parkerite-type Pd3Bi2Se2: theory against experiment

### Band gap
| source | value | notes |
|---|---|---|
| r²SCAN+rVV10 | 0.00 eV | calculated |
| vdW-DF | 0.00 eV | calculated |
| AM05 | 0.00 eV | calculated |
| PW91 | 0.00 eV | calculated |
| rVV10 | 0.00 eV | calculated |
| DFT (PBE) | 0.00 eV | calculated |
| DFT (PBEsol) | 0.00 eV | calculated |
| BLYP | 0.00 eV | calculated |
| DFT (LDA) | 0.00 eV | calculated |
| DFT (r2SCAN) | 0.00 eV | calculated |
| RPBE | 0.00 eV | calculated |
| LAK | 0.00 eV | calculated |
| experiment | 0 eV | a metal, no gap |

### Debye temperature
| source | value | notes |
|---|---|---|
| DFT (r2SCAN) | 143 K | calculated |
| experiment | 150 K | polycrystal, calorimetric, relaxation calorimetry |